Calculated properties

We ran AM05 on WSi in P-6m2, No. 187 and found that its density of states within about 0.2 eV of the Fermi level is 0.326 states/eV per atom and its mean Fermi velocity is 4.876 10⁵ m/s.

When AuSbS<sub>2</sub> in R-3m, No. 166 is calculated with RPBE, the density of states within about 0.2 eV of the Fermi level is 0.283 states/eV per atom and the mean Fermi velocity is 6.949 10⁵ m/s.

We ran PBEsol on MnFePdNi<sub>5</sub> in P4/mmm, No. 123 ((001) biaxial strain, ε<sub>∥</sub> = -2.25%, ε<sub>⊥</sub> = 0) and found that its density of states within about 0.2 eV of the Fermi level is 0.798 states/eV per atom, its spin polarisation near the Fermi level is -27.92 %, its largest spin moment on one atom is 3.122 μB, its energy relative to the unstrained cell is 17.34 meV/atom and its mean in-plane stress, positive in tension is -11.42 GPa.

When ZrMoC<sub>2</sub> in P4/mmm, No. 123 (under biaxial strain of +0.75% in the (001) plane) is calculated with PBEsol, the density of states within about 0.2 eV of the Fermi level is 0.424 states/eV per atom, the mean Fermi velocity is 6.277 10⁵ m/s and the mean in-plane stress, positive in tension is 5.092 GPa.

When Ba2ZrNbO6 in P4/mmm (-4.5% uniaxial strain along [001]) is calculated with revPBE, the density of states within about 0.2 eV of the Fermi level is 0.213 states/eV per atom, the energy relative to the unstrained cell is 26.72 meV/atom and the uniaxial stress, positive in tension is -13.69 GPa.

We ran r2SCAN on TiAl in P-6m2 and found that its density of states within about 0.2 eV of the Fermi level is 1.154 states/eV per atom and its mean Fermi velocity is 3.149 10⁵ m/s.

We ran PBE on alpha-Ti in P63/mmc and found that its density of states within about 0.2 eV of the Fermi level is 1.081 states/eV per atom.

We ran PBE on LaMn<sub>2</sub>Si<sub>2</sub> in I4/mmm, No. 139 (under uniaxial strain of +4.5% in the [110] direction, other dimensions fixed) and found that its density of states within about 0.2 eV of the Fermi level is 0.651 states/eV per atom, its spin polarisation near the Fermi level is -25.48 %, its largest spin moment on one atom is 2.006 μB, its energy relative to the unstrained cell is 22.62 meV/atom and its uniaxial stress, positive in tension is 9.064 GPa. Experiment gives unstrained LaMn2Si2 (I4/mmm) an ordered moment of 2.4 μB (for Mn, 2 K, neutron diffraction).

When AuPd4In3 in P-6m2 (on the lattice of AuAg4In3) is calculated with optB88-vdW (remark: doubtful), the density of states within about 0.2 eV of the Fermi level is 0.678 states/eV per atom.

We ran PBEsol on CrCoTe<sub>2</sub> in P-3m1, No. 164 and found that its density of states within about 0.2 eV of the Fermi level is 0.681 states/eV per atom, its mean Fermi velocity is 2.891 10⁵ m/s, its spin polarisation near the Fermi level is -6.40 % and its largest spin moment on one atom is 2.982 μB.

We ran r2SCAN on Co<sub>3</sub>Fe in P-6m2, No. 187 and found that its density of states within about 0.2 eV of the Fermi level is 0.931 states/eV per atom, its mean Fermi velocity is 2.763 10⁵ m/s, its spin polarisation near the Fermi level is -73.64 % and its largest spin moment on one atom is 2.765 μB.

When Pd (palladium) is calculated with PBEsol, the density of states within about 0.2 eV of the Fermi level is 2.127 states/eV per atom, the mean Fermi velocity is 2.997 10⁵ m/s, the shear modulus (Hill average) is 53.14 GPa, the Young's modulus (Hill average) is 146.8 GPa, the elastic constant C11 is 246.3 GPa and the elastic constant C12 is 185.4 GPa. As measured, it has a shear modulus of 44 GPa (ultrasonic pulse-echo overlap), a Young's modulus of 123 GPa (polycrystal, 293 K), a C11 of 227.1 GPa (fcc, 298 K) and a C12 of 177.1 GPa (single crystal, 293 K, ultrasonic).

We ran r2SCAN on CoNiSi<sub>4</sub> in P4/mmm, No. 123 and found that its density of states within about 0.2 eV of the Fermi level is 0.180 states/eV per atom.

We ran LDA on CrMoN<sub>2</sub> in Pmm2, No. 25 and found that its density of states within about 0.2 eV of the Fermi level is 0.591 states/eV per atom and its mean Fermi velocity is 3.693 10⁵ m/s.

We ran PBEsol on Hg5Te3S2 in I4/mmm (on the lattice of In5Te3S2) and found that its density of states within about 0.2 eV of the Fermi level is 0.519 states/eV per atom.

We ran r2SCAN on AlNbRu<sub>6</sub> in P4/mmm, No. 123 (under biaxial strain of +2.4% in the (001) plane) and found that its density of states within about 0.2 eV of the Fermi level is 1.319 states/eV per atom, its energy relative to the unstrained cell is 12.12 meV/atom and its mean in-plane stress, positive in tension is 5.115 GPa.